Simulation summary

At the rev-vdW-DF2 level, W2Mo2Se3Te5 (P3m1) shows a volume of 23 Å³/atom.
At the PBEsol level, Mn2GeSe4 (#121) (under uniaxial strain of -1.6% in the [001] direction) shows a magnetic moment of 0.0 μB/atom.
According to r2SCAN, PuAl intermetallic (#123) has a volume of 22 Å³/atom.
At the PBEsol level, Ca2ZnSi (calcium zinc silicide) (#225) shows an elastic constant C44 of 43.75 GPa, a Poisson's ratio (Hill average) of 0.201, a longitudinal speed of sound in a polycrystal of 5.333 km/s, a transverse speed of sound in a polycrystal of 3.261 km/s and an elastic Debye temperature of 378.6 K.
According to PBEsol, NbSi (niobium silicide) (#65) has a density of states within about 0.2 eV of the Fermi level of 0.518 states/eV per atom and a mean Fermi velocity of 7.218 10⁵ m/s.
According to r2SCAN, Zr3TiO8 (zirconium titanium oxide) (#215) (+2.4% equibiaxial strain in (001)) (remark: doubtful) has an electron effective mass of 2.32 m_e.
According to r2SCAN, SrCaSnP2 (strontium calcium tin phosphide) (#36) has an electron effective mass of 0.48 m_e.
According to LAK, Ba2TcSe4 (I4/mmm) has a density of states within about 0.2 eV of the Fermi level of 0.543 states/eV per atom.
According to PBEsol+DMFT, ZrTiCrC (zirconium titanium chromium carbide) (#187) has a largest lasting moment of a d shell in the paramagnet of 0.504 μB, a largest instantaneous moment of a d shell of 2.007 μB and a mass enhancement of the quasiparticles of 1.302.
According to HSE06, La2Ag3Al intermetallic (#69) ([001], [010] shear strain component = +2.25%) has a computed band gap of 0.0 eV.
Measurements on MgTe (P63mc) at ambient pressure find a volume of 32.42 Å³/atom (diffraction). At the HSE06 level, magnesium telluride (#216) (3 GPa) shows a volume of 31 Å³/atom.
At the PBEsol level, ScAgZrSe4 (scandium silver zirconium selenide) (#74) shows a volume of 24 Å³/atom.